Computed values

formula & symmetry & case & measured & method & remark & result \\
\hline
MnSnAl & P4_2/mmc & - & - & hybrid DFT (HSE06) & doubtful & incompressibility 48 GPa \\
AgCu2Al & Pmm2 & - & - & SCAN+rVV10 & - & mean atomic volume 13.3 Å³ per atom \\
TiS & P63/mmc & +3% shear strain between [11-20] and [1-100] & - & DFT (PBEsol) & without LO-TO splitting & ω_max(Γ) 362 cm^-1 \\
GaAlN2 & P4/mmm & -3% uniaxial strain along [100] & - & DFT (PBEsol) & - & mean atomic volume 8.7 Å³ per atom \\
AlBN2 & P-4m2 & (001) biaxial strain, ε = +1% & - & DD-r²SCANH & - & calculated electronic band gap 4.79 eV \\
In2C3N6 & R32 & - & - & DFT (r2SCAN) & - & crystallographic density Dx 3.669 g/cm3; average nearest-neighbour interatomic distance 1.403 Å; unit-cell parameter a 6.107 Å; lattice constant c 14.70 Å; mean bond length at the In site for 6-fold coordination 2.254 Å \\
layered perovskite Sr2VO4 & - & under biaxial strain of +3% in the (001) plane, other dimensions fixed & - & PET-OMat-S (machine-learned potential) & - & E_strained − E_unstrained 17.88 meV/atom; mean in-plane normal stress in the tension-positive convention 6.358 GPa \\
AgCuHgGeSe4 & I-4 & (100) biaxial strain, ε = -0.5% & - & hybrid DFT (HSE06) & - & calculated electronic band gap 0.41 eV \\
Pb2CdSnTe4 & P4mm & (110) biaxial strain, ε = -1.6% & - & DFT (PBEsol) & - & mean atomic volume 30.4 Å³ per atom \\
Lu2Al2GaN5 & R-3m & - & - & DFT (r2SCAN) & - & effective mass of electrons 0.38 m₀ \\
chalcopyrite CdSnP2 & I-42d & - & band gap = 1.23 eV (77 K, direct, A transition, photoluminescence) & vdW-DF3-opt1 & - & calculated electronic band gap 0.24 eV \\
CsMgP & P4/nmm & - & - & SCAN+rVV10 & - & ΔHf -0.80 eV/atom \\
CaPdF6 & Fm-3m & under biaxial strain of +3% in the (111) plane, other dimensions fixed & - & hybrid DFT (HSE06) & - & calculated lowest direct bandgap 4.210 eV \\
ZrPb2 & Cmcm & - & - & DFT (r2SCAN) & - & density of electronic states g(E) within roughly 0.2 eV on either side of the Fermi level 0.355 states/eV per atom \\
YCuP2 & I-4m2 & - & YCuP2 (Cmme): volume = 17.13 Å³/atom (diffraction) & optB88-vdW & - & mean atomic volume 18.1 Å³ per atom \\
VNbO4 & Cmm2 & - & - & DFT (PBEsol) & - & mean atomic volume 10.8 Å³ per atom \\